DFT results

Compound & Symmetry & Case & experimental value & Theory & Average volume per atom [Å3/atom] \\
\hline
PbCdSeTe & R3m & - & - & DFT (LDA) & 26.8 \\
GaN & Fmm2 & at 1.5 GPa & GaN (P63mc) at ambient pressure: volume 11.52 Å³/atom (diffraction) & r2SCAN+rVV10 & 12.4 \\